Simulation summary

| Compound | Symmetry | System | Method | Remark | Computed E_gap [eV] | measured |
|---|---|---|---|---|---|---|
| Cs3Cu2I | P4/mmm, No. 123 | - | r²SCAN | doubtful: the gap is so narrow that the bands may be crossed or inverted | 0.07 | - |
| YSiGe | I-4m2 | 1 + 1 superlattice | r2SCAN+SOC | - | 0.00 | - |
| CSc3 | R-3m, No. 166 | - | MGGAC | - | 0.00 | - |
| cubic antiperovskite OSiSr3 | - | - | LDA | - | 0.00 | OSiSr3 (Pnma): band gap = 0.84 eV (powder, diffuse reflectance) |
| MgY2Zn | P4/mmm, No. 123 | - | HSE06 | - | 0.00 | - |
| AlPd3 | Pm-3m, No. 221 | - | HSE06 | - | 0.00 | - |
| B2 AlPd | Pm-3m, No. 221 | - | r²SCAN | - | 0.00 | - |
| GeS4Si | I-4, No. 82 | superlattice with a 1 + 1 repeat | HSEsol | - | 3.52 | - |